r2SCAN+D3(BJ) run on Sb2S3 (C2/m), magnesium dopant on an antimony site (MgSb) (3-fold site), 1 of 12 replaced finished: length of lattice vector a = 14.74 Å, b = 3.779 Å, unit-cell parameter c = 8.747 Å, ⟨dNN⟩ (dopant site, 3-fold coordination) = 2.484 Å, ΔV/V (per-atom volumes) = -4.044 %
optB88-vdW run on cubic diamond (C) finished: calculated largest Eg near the Fermi energy = 4.444 eV, calculated HOMO-LUMO energy gap ΔEHL = 4.444 eV [experimental value: band gap = 5.4 eV (diamond, 0 K)]
DFT (PBE) run on GeSi5 (P-3m1), aluminum dopant on a germanium site (AlGe), 1 of 8 replaced finished: ΔE_sub = 0.73 eV
DFT (PBEsol) run on ScAlN2 (R-3m), (11-20) surface, 6.1 Å film finished: calculated minimum direct band gap = 1.601 eV
DFT (r2SCAN) run on rock salt EuO (0 0 1) surface, 9.9 Å slab finished: maximum local spin moment = 6.600 Bohr magnetons
AM05 run on AlB2-type ScB2 (11-20) surface (P6/mmm), 10.9 Å slab finished: electron work function = 3.42 eV [experimental value: work function = 5 eV (single crystal, (11-20) face, synchrotron X-ray photoemission)]
MS2 run on Na3Bi, (10-10) thin film, ~9 Å thick finished: electron work function = 3.09 eV
r2SCAN+rVV10 run on ZnSnAsP (Cc), (010) surface, 8.1 Å film finished: calculated minimum direct band gap = 1.209 eV
HSE06@PBE run on zinc blende MgSe (1 1 0) surface (F-43m), 10.5 Å slab finished: calculated minimum direct band gap = 3.667 eV [experimental value: bulk MgSe (zinc blende, F-43m): band gap = 4.05 eV (300 K)]
LAK run on TlAg3Se2 (C2/m) finished: ΔHf = -0.28 eV atom⁻¹ [experimental value: TlAg3Se2 (phase not stated): formation enthalpy = -116.8 kJ/mol (298 K, EMF)]
DFT (PBE) run on BeSiP2 (R3m) (remark: doubtful: it includes the strain energy of another functional's geometry) finished: ΔHf = -0.28 eV atom⁻¹
DFT (PBEsol) run on Sc3AlN4 (0 1 0) surface (C2/m), 7.7 Å slab finished: ⟨dNN⟩ = 2.034 Å, film thickness (nucleus to nucleus) = 6.115 Å, shortest interatomic distance = 1.878 Å
DFT (PBEsol) run on Ga5P4As (Cm), Ge substituting for Ga (site 2 of 5), 1 in 15 finished: length of lattice vector a = 12.85 Å, b = 3.888 Å, unit-cell parameter c = 9.490 Å, ⟨dNN⟩ (dopant site, 4-fold coordination) = 2.394 Å, ΔV/V (per-atom volumes) = 0.397 %
DFT (PBE) run on Na2HgO2 (I4/mmm) finished: ΔHf = -1.08 eV atom⁻¹
DFT (r2SCAN) run on NaYF4 (11-20) surface (R-3m), 7.7 Å slab finished: electron affinity χ = 0.82 eV
PBE+D3(BJ) run on HfSnS4 (C2/m), sheet, 1 layer finished: electron affinity χ = 6.20 eV
WC run on HfZrSi4 (F222) finished: DOS within ~0.4 eV of EF = 0.332 states/eV per atom
vdW-DF-cx run on InAlO3 (11-20) surface (R3c), 7.7 Å slab finished: electron affinity χ = 4.85 eV
DFT (PBEsol) run on BiSbSeTe2, two-dimensional (2D) nanosheet (remark: doubtful) finished: electron affinity χ = 4.75 eV
DFT (PBEsol) run on InGaAlN3 (11-20) surface (P3m1), 8.1 Å slab finished: electron affinity χ = 4.35 eV
SevenNet-0 (machine-learned potential) run on ScBi3O4Se2 (Amm2) (remark: doubtful: the cell and its end members may not have kept one structure) finished: enthalpy of mixing ΔH_mix from the I4/mmm end members Bi2O2Se and Sc2O2Se = 13.72 meV per atom
DFT (PBE) run on MgRh, (110) thin film, ca. 11 Å thick, outermost rhodium exchanged for gold finished: DOS within ~0.2 eV of EF = 0.435 states/eV per atom
rSCAN run on TaMoC2 (P-6m2) finished: DOS within ~0.4 eV of EF = 0.480 states/eV per atom
HSE06@PBE run on Ge2SSe (P2_1/m), two-dimensional (2D) nanosheet, 1 layer thick finished: calculated minimum direct band gap = 1.947 eV [experimental value: bulk Ge2SSe (alloy, Pnma): smallest direct gap = 1.38 eV (polarised absorption and photoreflectance)]
MACE-MPA-0 (machine-learned potential) run on D022-TiGa3 (1 0 0) surface, 7.5 Å slab finished: E_surf = 1.34 J/m^2
DFT (r2SCAN) run on Al2NP (R-3m), S substituting for P, 1 in 7 finished: length of lattice vector a = 3.181 Å, unit-cell parameter c = 16.24 Å, ⟨dNN⟩ (dopant site, 6-fold coordination) = 2.437 Å, ΔV/V (per-atom volumes) = 0.501 %
HSE03 run on rhombohedral AlF3 (10-10) surface, 7.1 Å slab finished: calculated minimum direct band gap = 8.000 eV [experimental value: bulk AlF3 (R-3c): band gap = 11.0 eV (approximate value)]
RPBE run on Be3ZnO3Se (Pm), neutral zinc vacancy (VZn), 32-atom simulation cell, with respect to the elemental phases (remark: doubtful: it includes the strain energy of another functional's geometry) finished: ΔEf = 1.05 eV
DFT (PBEsol) run on RbAu4In2 (1 0 1) surface (I4/mcm), 9.1 Å slab finished: electron work function = 3.40 eV
SevenNet-0 (machine-learned potential) run on Hf3ZrC4 (Pm-3m) finished: V/N = 12.7 Å³/atom
HSEsol run on La3YSc4O12 (Pm) finished: calculated energy band gap = 5.91 eV
PBE+D3(BJ) run on NaBa2O6Cl (Fm-3m) finished: K0 = 96 GPa